{"compound": "In6AgSb", "space_group": "P4/mmm", "method": "r2SCAN+SOC", "average volume per atom [Å^3/atom]": 25.3}
{"compound": "CuCN", "space_group": "R3m", "method": "HSE06+D3", "remark": "doubtful: it relaxed to a cell whose proportions differ from the given one's by over 8%", "average volume per atom [Å^3/atom]": 18.5}
{"compound": "Ru3Ir3W2", "space_group": "P-3m1", "method": "MS1", "average volume per atom [Å^3/atom]": 14.0}
{"compound": "Pb2Pt2La", "space_group": "P4/nmm", "method": "PET-OMAD-S (machine-learned potential)", "average volume per atom [Å^3/atom]": 24.5}
{"compound": "MoTi4", "space_group": "I4/m", "system": "uniaxial strain ∥ [100]: +1.5%", "method": "PET-OMat-S (machine-learned potential)", "average volume per atom [Å^3/atom]": 17.0}
{"compound": "SnScBa2O6", "space_group": "P4/mmm", "system": "P4/mmm atomic arrangement with 33% mixed pairs", "method": "PBEsol", "average volume per atom [Å^3/atom]": 14.2}
{"compound": "tetragonal YSi2", "method": "PET-OMat-S (machine-learned potential)", "average volume per atom [Å^3/atom]": 19.3, "experiment": "YSi2 (P6/mmm): volume = 17.71 Å³/atom (diffraction)"}
{"compound": "MgZn4O5", "space_group": "Immm", "system": "-1% biaxial strain in the (001) plane", "method": "rigid-ion Morse (force field)", "average volume per atom [Å^3/atom]": 9.0}
{"compound": "Zr4Ti4CuAg3", "space_group": "Cm", "system": "+1.5% biaxial strain in the (010) plane", "method": "PET-OMat-S (machine-learned potential)", "average volume per atom [Å^3/atom]": 19.2}
{"compound": "Pd3Pt2Si4", "space_group": "P3m1", "system": "at 2.5 GPa", "method": "PET-OMat-S (machine-learned potential)", "average volume per atom [Å^3/atom]": 16.1}
{"compound": "ZnHg2Pb2Se5", "space_group": "I-4m2", "method": "r²SCAN", "average volume per atom [Å^3/atom]": 31.8}
{"compound": "CuCoSnSe4", "space_group": "Imma", "system": "+1% biaxial strain in the (001) plane", "method": "PBEsol", "average volume per atom [Å^3/atom]": 20.5}
{"compound": "Cd8SeS3Te4", "space_group": "C2", "method": "PET-OMat-S (machine-learned potential)", "average volume per atom [Å^3/atom]": 31.4}
{"compound": "Hf2PbSrO6", "space_group": "Imm2", "system": "-0.75% (100) biaxial strain", "method": "r²SCAN", "average volume per atom [Å^3/atom]": 13.6}
{"compound": "PtNi4Ti5", "space_group": "P4/mmm", "method": "EAM (force field)", "remark": "doubtful: it relaxed to a cell whose proportions differ from the given one's by over 8%", "average volume per atom [Å^3/atom]": 14.6}
{"compound": "RuTa5Ge2", "space_group": "P-4m2", "method": "MACE-MPA-0 (machine-learned potential)", "average volume per atom [Å^3/atom]": 16.2}
{"compound": "tetragonal CHN", "system": "at 2 GPa", "method": "r2SCAN+D3(BJ)", "average volume per atom [Å^3/atom]": 10.9}
{"compound": "K2H4CoS2O10", "space_group": "P-1", "method": "MACE-MPA-0 (machine-learned potential)", "average volume per atom [Å^3/atom]": 12.4}
{"compound": "Cu2Pt3Ba", "space_group": "P6/mmm", "system": "uniaxial strain ∥ [0001]: +1.2%", "method": "r2SCAN+SOC", "average volume per atom [Å^3/atom]": 18.1}
{"compound": "YCaSe2", "space_group": "P6_3/mmc", "method": "MS0", "average volume per atom [Å^3/atom]": 25.3}
{"compound": "Al5Ni4Co", "space_group": "P3m1", "method": "SevenNet-0 (machine-learned potential)", "average volume per atom [Å^3/atom]": 13.1}
{"compound": "FeGeO2", "space_group": "P4/nmm", "method": "rev-vdW-DF2", "remark": "not the ground state", "average volume per atom [Å^3/atom]": 14.1}
{"compound": "BiY", "space_group": "Pm-3m", "method": "MS2", "average volume per atom [Å^3/atom]": 28.5}
{"compound": "Ta2HfGe2", "space_group": "P4/mbm", "system": "uniaxial strain ∥ [110]: -2%", "method": "PET-OMat-S (machine-learned potential)", "average volume per atom [Å^3/atom]": 17.2}
{"compound": "α-U", "method": "SCAN", "average volume per atom [Å^3/atom]": 18.7, "experiment": "volume = 20.75 Å³/atom (diffraction)"}
{"compound": "K2N2Cl", "space_group": "C2/m", "system": "uniaxial strain ∥ [100]: +2.25%", "method": "r²SCAN", "average volume per atom [Å^3/atom]": 23.6}
{"compound": "Pd2Sb", "space_group": "Cmc21", "method": "HSEsol", "average volume per atom [Å^3/atom]": 16.8}
{"compound": "AuHf3N", "space_group": "Pm-3m", "system": "+1% (110) biaxial strain", "method": "OFR2", "average volume per atom [Å^3/atom]": 16.7}
{"compound": "D022 AlNi3", "method": "CHGNet 0.3.0 (machine-learned potential)", "average volume per atom [Å^3/atom]": 11.2}
{"compound": "IrTi2WO8", "space_group": "Cmm2", "system": "at 10 GPa", "method": "PET-OMat-S (machine-learned potential)", "average volume per atom [Å^3/atom]": 10.7}
{"compound": "ZnHg2Cd3Te6", "space_group": "Cm", "system": "-1.5% (001) biaxial strain", "method": "PET-MAD-S 1.6 (machine-learned potential)", "average volume per atom [Å^3/atom]": 33.5}
{"compound": "CoMnCsCl6", "space_group": "P312", "method": "HSE06", "average volume per atom [Å^3/atom]": 29.9}